Computed values

alpha′-Ag3In [Pm-3m], +1% uniaxial strain along [001] by GGA-PBE (remark: doubtful: the k-mesh, or the interpolation on it, may be too coarse) -> volume 19.0 Å³/atom [expt.: unstrained Ag3In (Pm-3m): volume 17.79 Å³/atom (diffraction)]
Ga3PAs2 [I-4m2] by GGA-PBEsol -> volume 22.2 Å³/atom
silicon carbide (SiC) [Cm, no. 8], uniaxially strained by +0.8% along [010] by GGA-PBEsol -> volume 10.9 Å³/atom [expt.: unstrained SiC (R3m): volume 10.33 Å³/atom (diffraction)]
titanium (Ti) [Fm-3m, no. 225] by DFT-LDA -> volume 16.0 Å³/atom [expt.: Ti (P63/mmc): volume 17.66 Å³/atom (diffraction)]
L12 LuPt3 [Pm-3m] by GGA-PBEsol -> volume 16.3 Å³/atom [expt.: volume 16.33 Å³/atom (diffraction)]
Hf3GeO8 [Pmmm, no. 47] by GGA-PBEsol -> volume 11.8 Å³/atom
Ag10MnBa3 [Immm, no. 71] by GGA-PBE -> volume 25.0 Å³/atom
Li2F [P-3m1, no. 164], uniaxially strained by +0.8% along [11-20] by GGA-PBE -> volume 12.3 Å³/atom
SnGeSb4Te8 [C2/m] by rev-vdW-DF2 -> volume 31.9 Å³/atom
TaNbV2O10 [P4] by SevenNet-l3i5 (machine-learned potential) -> volume 14.0 Å³/atom
CrBr2 [P42/mnm], at 3 GPa by DFT-LDA -> volume 22.7 Å³/atom
SnSiO4 [P21/c], -1.2% biaxial strain in the (001) plane by PET-OMAD-S (machine-learned potential) -> volume 9.7 Å³/atom
Rh2Sb [Fm-3m, no. 225] by MS2 -> volume 17.8 Å³/atom [expt.: Rh2Sb (Pnma): volume 15.89 Å³/atom (diffraction)]
ZrHfS4 [Pc, no. 7] by MACE-MPA-0+D3(BJ) (machine-learned potential) -> volume 19.2 Å³/atom
In4GaAlN6 [Cm] by r²SCAN -> volume 13.8 Å³/atom
KGeAsBr2 [P-6m2], at 1.5 GPa by PET-MAD-S 1.6 (machine-learned potential) -> volume 29.9 Å³/atom
RuZr2N3 [P-3m1, no. 164] by PET-OMat-S (machine-learned potential) -> volume 11.2 Å³/atom
Sn2CGe [P-4m2, no. 115], 6 GPa by r²SCAN -> volume 20.5 Å³/atom
Ga2InAlSb4 [P-4m2, no. 115], ε_biax = -1.5% in the (100) plane by AM05 -> volume 30.1 Å³/atom
Zr5HfN6 [C2/m, no. 12], uniaxially strained by +1% along [001] by GGA-PBE -> volume 12.1 Å³/atom
HfZrSi4 [F222] by GGA-PBE -> volume 16.5 Å³/atom
VNb2Ta3N6 [P3, no. 143], ε_biax = +1.2% in the (0001) plane by MACE-MPA-0 (machine-learned potential) -> volume 11.2 Å³/atom
Al3ScN4 [Pm, no. 6] by r²SCAN -> volume 11.3 Å³/atom
Cu6PtGa [P4/mmm] by PET-OMat-S (machine-learned potential) -> volume 12.7 Å³/atom